Computed values

| formula | space group | system | method | remark | result | measured |
|---|---|---|---|---|---|---|
| CdInLiSe3(010) surface | Cm, monoclinic | 8.4 Å thin film | r2SCAN | - | EA 3.97 eV | - |
| Cl3Rb | P-1, triclinic | Br incorporated on the Cl sublattice (BrCl) (site 2 of 3), substituted fraction x = 1/18 | HSE06 | doubtful: two programs disagree under PBEsol | lattice parameter along the a axis 6.255 Å; cell length b 7.256 Å; unit-cell edge length c 8.692 Å; change in average atomic volume 1.925 % | - |
| MgPb4S2Se3 | P1, triclinic | - | PBEsol | - | atomic volume 26.0 Å^3/atom | - |
| Al4Cu2NiRu | Amm2, orthorhombic | Cd incorporated on the Al sublattice (CdAl) (site 1 of 2), substituted fraction x = 1/16 | optB88-vdW | - | density of electronic states g(E) within roughly 0.4 eV on either side of the Fermi level 0.316 states/eV per atom | - |
| Ge3SeSn2Te4(100) surface | Imm2, orthorhombic | 6.3 Å thin film | HSE06 | - | calculated direct gap Eg,dir 0.311 eV | - |
| Pd3Ta(100) surface | P21/m, monoclinic | 9.5 Å thin film | HISS | doubtful: it includes the strain energy of another functional's geometry | surface energy σ 2.02 J m-2 | - |
| In5Sc3 | Cmmm, orthorhombic | Ga incorporated on the In sublattice (GaIn) (site 3 of 3), substituted fraction x = 1/20 | HSE06 | - | density of electronic states g(E) within roughly 0.4 eV on either side of the Fermi level 0.456 states/eV per atom | - |
| NiFe2Se4 | - | (001) film, about 10 Å thick | PBEsol | - | density of electronic states g(E) within roughly 0.2 eV on either side of the Fermi level 0.921 states/eV per atom; spin polarization around the Fermi energy -20.18 %; maximum spin magnetic moment on a single atom 2.088 Bohr magnetons | - |
| Cu2Nb3 | I4/mmm, tetragonal | - | r2SCAN | - | density of electronic states g(E) within roughly 0.2 eV on either side of the Fermi level 0.604 states/eV per atom | - |
| zinc aluminate spinel | Fd-3m, cubic | - | mBEEF | - | calculated largest gap near EF 4.939 eV; calculated HOMO-LUMO gap 4.939 eV | - |
| BaZn(110) surface | Pm-3m, cubic | 22.6 Å thin film | r2SCAN | - | work function 2.47 eV | - |
| BiNa2Rb(110) surface | Fm-3m, cubic | 14.1 Å thin film | HSE06 | - | average nearest-neighbor distance 3.357 Å; vertical distance between the film's topmost and bottommost nuclei 12.21 Å; shortest interatomic distance 3.220 Å | - |
| CrMn2Pt | P4/mmm, tetragonal | - | PET-OMat-S (machine-learned potential) | - | GH 106.3 GPa; modulus of elasticity (Hill average) 246.2 GPa; stiffness matrix element C11 218.0 GPa; stiffness matrix element C12 38.74 GPa; stiffness matrix element C13 82.44 GPa; stiffness matrix element C33 247.6 GPa | - |
| InNTi2(11-20) surface | R-3m, rhombohedral | 9.2 Å thin film | HSE06 | - | density of electronic states g(E) within roughly 0.2 eV on either side of the Fermi level 0.387 states/eV per atom | - |
| HP2-silicon(IV) sulfide | - | - | r2SCAN | - | E_form -0.77 eV per atom | SiS2 (Ibam): formation enthalpy = -250.6 kJ/mol (298 K) |
| Bi3Ir4SbSe4 | R3, rhombohedral | - | PET-MAD-S 1.6 (machine-learned potential) | - | GH 73.68 GPa; modulus of elasticity (Hill average) 184.0 GPa; maximum zone-centre phonon frequency ω_max of the modelled cell 216.0 cm⁻¹; enthalpy of mixing ΔH_mix from the P213 end members IrBiSe and IrSbSe 1.369 meV atom⁻¹; ν (Hill average) 0.248; speed of sound (longitudinal, polycrystalline) 4.278 km s⁻¹ | - |
| Co3Fe5Pt8 | Pm, monoclinic | - | r2SCAN | - | density of electronic states g(E) within roughly 0.4 eV on either side of the Fermi level 0.543 states/eV per atom; spin polarization around the Fermi energy -46.28 %; maximum spin magnetic moment on a single atom 3.379 Bohr magnetons | - |
| KAuCl4 (potassium chloroaurate) | P21/c, monoclinic | - | r2SCAN | - | lattice parameter along the a axis 8.736 Å; cell length b 6.394 Å; unit-cell edge length c 12.23 Å | a = 8.619, b = 6.35, c = 12.169 Å (178 K, X-ray diffraction, on the paper's own axes) |
| Zr4CuGa | I422 | - | SG4 | - | atomic volume 19.1 Å^3/atom | - |
| AsCoMg(110) surface | Pnma, orthorhombic | 10.1 Å thin film | r2SCAN | doubtful | average nearest-neighbor distance 2.424 Å; vertical distance between the film's topmost and bottommost nuclei 9.993 Å; shortest interatomic distance 2.223 Å | - |
| As3Ga4InSb2(11-20) surface | R3m, rhombohedral | 6.3 Å thin film | SG4 | doubtful: it includes the strain energy of another functional's geometry | surface energy σ 0.57 J m-2 | - |
| As2Co2FeMn | Pmc21, orthorhombic | - | SevenNet-l3i5 (machine-learned potential) | - | E_form -0.21 eV per atom | - |
| Al4Co2CuRu | C2/m, monoclinic | Ir incorporated on the Co sublattice (IrCo), substituted fraction x = 1/8 | BLYP | - | density of electronic states g(E) within roughly 0.4 eV on either side of the Fermi level 0.396 states/eV per atom | - |
| CGeSiSn | Pm, monoclinic | neutral Sn vacancy (VSn) (site 2 of 2), 32-atom simulation cell | r2SCAN | - | maximum host-atom displacement 0.557 Å | - |
| Hg4MgSeTe4(010) surface | Imm2, orthorhombic | 6.8 Å thin film | r2SCAN | - | average nearest-neighbor distance 2.730 Å; vertical distance between the film's topmost and bottommost nuclei 5.108 Å; shortest interatomic distance 2.528 Å | - |
| CaPd2Sn(100) surface | Pmmn, orthorhombic | 11.4 Å thin film | r2SCAN | - | calculated bandgap 0.00 eV | - |
| post-titanite CaGe2O5 | - | Zn incorporated on the Ge sublattice (ZnGe) (6-fold site), substituted fraction x = 1/8 | PBEsol | - | total spin magnetic moment of the cell 2 Bohr magnetons; maximum spin magnetic moment on a single atom 0.343 Bohr magnetons | - |
| AsCaHZn(11-20) surface | R-3m, rhombohedral | 8.2 Å thin film | r2SCAN | - | surface energy σ 0.72 J m-2 | - |
| Zn4SSe2Te | R3m | (11-20) surface, 8.0 Å film | HSE06 | - | E_vac − E_VBM 6.10 eV | - |
| AsMnMo(110) surface | F-43m, cubic | 7.9 Å thin film | r2SCAN+rVV10 | - | work function 4.41 eV | - |
| Zr3TiVN5 | Imm2 | (010) surface, 8.9 Å film | LDA | not the ground state; doubtful | spin polarization around the Fermi energy 22.27 % | - |
| La4Pt | I4/m | neutral O interstitial, 25-atom cell, from the pure elements | MACE-MPA-0 (machine-learned potential) | - | formation enthalpy -5.82 eV | - |